Simulation summary

Task: estimate the HSE06 hybrid DFT result for Zn2Ni2La4BC in I4/mmm (remark: without LO-TO splitting).
Answer: highest-frequency Γ mode without LO–TO splitting 731 cm⁻¹

Q: What does HSE06 hybrid DFT give for Rh2IrTi3 in P4/mmm (remark: without LO-TO splitting)?
A: The highest-frequency Γ mode without LO–TO splitting is 307 cm⁻¹.

Task: estimate the DFT-LDA result for Al2Pd in Fm-3m (remark: without LO-TO splitting).
Answer: highest-frequency Γ mode without LO–TO splitting 289 cm⁻¹

Task: estimate the rVV10 result for P4Se4Br3Cl in Cm (remark: without LO-TO splitting).
Answer: highest-frequency Γ mode without LO–TO splitting 386 cm⁻¹

Q: What does MACE-MPA-0 (machine-learned potential) give for Rh2InSi in P4/mmm (remark: without LO-TO splitting)?
A: The highest-frequency Γ mode without LO–TO splitting is 321 cm⁻¹.

Q: What does rev-vdW-DF2 give for Li2PtCa in P4/mmm (remark: without LO-TO splitting)?
A: The highest-frequency Γ mode without LO–TO splitting is 393 cm⁻¹.

Q: What does r2SCAN+D4 give for SrLiNaSiO4 in I-4 (-3% biaxial strain in the (001) plane, other dimensions held) (remark: without LO-TO splitting)?
A: The highest-frequency Γ mode without LO–TO splitting is 918 cm⁻¹.

Task: estimate the HSEsol result for ZnBaGe in P6_3/mmc (+2.4% biaxial strain in the (0001) plane) (remark: without LO-TO splitting).
Answer: highest-frequency Γ mode without LO–TO splitting 179 cm⁻¹

Q: What does r2SCAN meta-GGA give for Pb4SnS2Te3 in Cm (remark: without LO-TO splitting)?
A: The highest-frequency Γ mode without LO–TO splitting is 226 cm⁻¹.

Q: What does DFT (PBEsol) give for D022 NbPd3 in I4/mmm (-1.5% biaxial strain in the (110) plane) (remark: without LO-TO splitting)?
A: The highest-frequency Γ mode without LO–TO splitting is 232 cm⁻¹.

Task: estimate the DFT (PBEsol) result for Ga5ZnSc in P4/mmm (remark: without LO-TO splitting).
Answer: highest-frequency Γ mode without LO–TO splitting 235 cm⁻¹

Q: What does PET-OMat-S (machine-learned potential) give for Pb5S4Te in R-3m (+2% biaxial strain in the (11-20) plane, other dimensions held) (remark: without LO-TO splitting)?
A: The highest-frequency Γ mode without LO–TO splitting is 214 cm⁻¹.

Task: estimate the MACE-MPA-0 (machine-learned potential) result for Sc2GeTe in P6_3/mmc (remark: without LO-TO splitting).
Answer: highest-frequency Γ mode without LO–TO splitting 246 cm⁻¹

Q: What does PET-OMat-S (machine-learned potential) give for B8 AlAs (+2% uniaxial strain along [0001]) (remark: without LO-TO splitting)?
A: The highest-frequency Γ mode without LO–TO splitting is 299 cm⁻¹.
Experimentally, unstrained AlAs (zinc blende, F-43m) has a highest zone-centre phonon of 363 cm⁻¹ (Raman).

Q: What does DFT (PBEsol) give for B2NP in P-4m2 (+1% biaxial strain in the (001) plane) (remark: without LO-TO splitting)?
A: The highest-frequency Γ mode without LO–TO splitting is 899 cm⁻¹.

Task: estimate the PET-OMat-S (machine-learned potential) result for Al7Lu2Mg in P-4m2 (remark: without LO-TO splitting).
Answer: highest-frequency Γ mode without LO–TO splitting 416 cm⁻¹

Q: What does PBEsol+D3 give for IBr in P2_1/c (remark: without LO-TO splitting)?
A: The highest-frequency Γ mode without LO–TO splitting is 208 cm⁻¹.

Task: estimate the PET-OMat-S (machine-learned potential) result for Ca5SSe4 in Immm (remark: without LO-TO splitting).
Answer: highest-frequency Γ mode without LO–TO splitting 257 cm⁻¹

Task: estimate the PET-OMat-S (machine-learned potential) result for AlIn3P3Sb in R3m (remark: without LO-TO splitting).
Answer: highest-frequency Γ mode without LO–TO splitting 335 cm⁻¹

Q: What does Stillinger-Weber (force field) give for CdHgZnSe3 in P3m1 (remark: without LO-TO splitting)?
A: The highest-frequency Γ mode without LO–TO splitting is 314 cm⁻¹.

Q: What does optB88-vdW give for VYN2 in P6_3/mmc (remark: without LO-TO splitting)?
A: The highest-frequency Γ mode without LO–TO splitting is 672 cm⁻¹.

Task: estimate the r2SCAN meta-GGA result for AgAlSe2 in P3m1 (+0.5% uniaxial strain along [1-100]) (remark: without LO-TO splitting).
Answer: highest-frequency Γ mode without LO–TO splitting 362 cm⁻¹

Q: What does DFT (PBEsol) give for Hg4CdS5 in I-4 (remark: without LO-TO splitting)?
A: The highest-frequency Γ mode without LO–TO splitting is 282 cm⁻¹.

Task: estimate the DFT (PBEsol) result for Pt2Ru in P-3m1 (remark: without LO-TO splitting).
Answer: highest-frequency Γ mode without LO–TO splitting 212 cm⁻¹